Calculated properties

At the PET-MAD-S 1.6+D3(BJ) (machine-learned potential) level, Te2AsPCl2 [Cm] shows an E$_{form}$ of -0.32 eV per atom. According to r2SCAN+D3(BJ), C5H8BrIN2OS [P-1] has a polycrystalline shear modulus in the Voigt-Reuss-Hill approximation of 5.51 GPa, a Young's modulus (Voigt–Reuss–Hill average) of 14.36 GPa and a Poisson's ratio (Voigt–Reuss–Hill average) of 0.303. According to rVV10, C$_{16}$H$_{8}$N$_{2}$ [P$\bar{1}$] (remark: doubtful: the cell isn't fully relaxed) has an E$_{form}$ of 0.00 eV per atom. According to MACE-MPA-0 (machine-learned potential), Pt3SnSb2 [Cmcm] has a polycrystalline shear modulus in the Voigt-Reuss-Hill approximation of 34.22 GPa, a Young's modulus (Voigt–Reuss–Hill average) of 93.70 GPa, a Poisson's ratio (Voigt–Reuss–Hill average) of 0.369, an aggregate compressional wave velocity V$_{P}$ of 3.653 km/s, a polycrystalline transverse sound velocity of 1.663 km/s and a Debye temperature (elastic) of 201.7 K. According to HSE, BaCeCo$_{2}$O$_{6}$ [P4/mmm] (at 2 GPa) (remark: doubtful) has a magnetization M of 0.00 μB/atom. At the GGA-PBEsol level, Sr$_{2}$Bi$_{2}$O$_{2}$Se$_{3}$ [C2/m] shows a V/N of 24.0 Å³ per atom. As measured, Sr2Bi2O2Se3 (P21/c) has a volume of 24.33 Å³/atom (295 K, diffraction). According to r²SCAN, Mn$_{3}$Al$_{2}$Si [Cmmm] (with the lattice vectors of Mn$_{3}$Al$_{2}$Ge) has a N(E) within ~0.2 eV of E$_{F}$ of 0.433 states/eV per atom, a spin polarization near the Fermi level of -29.40 %, a highest spin moment of any atom of 2.783 Bohr magnetons and an orbital contribution to the magnetic moment of the most magnetic element of 0.015 Bohr magnetons. According to TM, ordered Sr$_{0.8}$Ca$_{0.2}$Te [R$\bar{3}$m] (with the lattice vectors of Ba$_{4}$CaTe$_{5}$) has a computed min. direct gap of 2.558 eV. According to rVV10, Ge$_{2}$H$_{6}$O$_{2}$S [Cmcm] (under uniaxial strain of -1.5% in the [010] direction) has an electron effective mass m* of 0.77 m₀. According to r²SCAN, the yttrium cobalt tungsten oxide Y2CoWO6 [R-3] (ferromagnetic (10-11) planes stacked antiferromagnetically) (remark: doubtful: the cells may differ in a second way, such as a distortion that only some of them made, so their differences needn't come from the stated change) has a D$_{calc}$ of 7.278 g/cm^3 and a mean NN distance of 2.035 Å. At the M08-HX level, GeSc$_{4}$Se$_{7}$ [P$\bar{3}$m1] (uniaxial strain ∥ [11$\bar{2}$0]: +2.25%, transverse dimensions constant) shows a computed band gap E$_{g}$ of 3.70 eV. At the GGA-PBEsol level, V$_{6}$Ga$_{2}$C [I4/mmm] (+1.5% equibiaxial strain in (100)) (remark: doubtful: the cells may differ in a second way, such as a distortion that only some of them made, so their differences needn't come from the stated change) shows a N(E) within ~0.2 eV of E$_{F}$ of 0.729 states/eV per atom, a strain energy of -0.031 meV atom⁻¹ and an average in-plane stress (tensile positive) of 1.509 GPa. According to HSE, Y$_{3}$Sb$_{2}$Bi [P$\bar{3}$m1] has a computed band gap E$_{g}$ of 0.00 eV. According to r²SCAN, PbSnSeTe [Pmm2] (-1.2% equibiaxial strain in (001)) has a strain energy of 2.502 meV atom⁻¹ and an average in-plane stress (tensile positive) of -1.084 GPa. According to r2SCAN+SOC, Fr$_{3}$RbAg$_{4}$ [Pmmm] has an E$_{form}$ of 0.15 eV per atom. At the B1WC level, Ga$_{2}$Al$_{4}$P$_{5}$As [P3m1] shows a computed band gap E$_{g}$ of 2.07 eV. According to GGA-PBEsol, Ga2TeSe2 [P1] has a V/N of 26.6 Å³ per atom. Experimentally, Ga2TeSe2 (I41md) has a volume of 28.26 Å³/atom (diffraction). At the mBEEF level, CrFeRhGe [F$\bar{4}$3m] shows a magnetization M of 0.76 μB/atom. Measurements on CrFeRhGe (alloy, Fm-3m) find a saturation moment per atom of 0.725 μB (3 K, saturation magnetisation from M-H curve). At the HSE level, RbYIn$_{2}$Br$_{6}$ [R3] (+0.8% equibiaxial strain in (10$\bar{1}$0)) shows a c-axis length of 21.29 Å, a D$_{calc}$ of 3.558 g/cm^3, a mean NN distance of 2.953 Å, a shortest center-to-vertex distance in the In coordination polyhedron of 3.231 Å and a maximum distance from In to its first-shell neighbors of 3.523 Å. According to PET-MAD-S 1.6+D3(BJ) (machine-learned potential), C$_{14}$H$_{12}$F$_{4}$Br$_{2}$N$_{2}$ [P2$_{1}$/c] has a V/N of 10.9 Å³ per atom. At the GGA-PBEsol level, RuIn$_{3}$ [P4$_{2}$/mnm] shows a V/N of 22.1 Å³ per atom. At the GGA-PBEsol level, AgPS$_{3}$ [Immm] (remark: doubtful: it relaxed to a cell whose proportions differ from the given one's by over 8%; without LO-TO splitting) shows a top zone-centre optical mode of 614 cm^-1. At the GGA-PBEsol level, CdPbF6 [R-3] shows an electron effective mass m* of 0.34 m₀. According to AM05, silver gallium telluride (AgGaTe$_{2}$) [I$\bar{4}$2d] (under uniaxial strain of +0.5% in the [110] direction) has a computed band gap E$_{g}$ of 0.39 eV. Measurements on unstrained AgGaTe2 (chalcopyrite, I-42d) find a band gap of 1.32 eV (298 K, direct).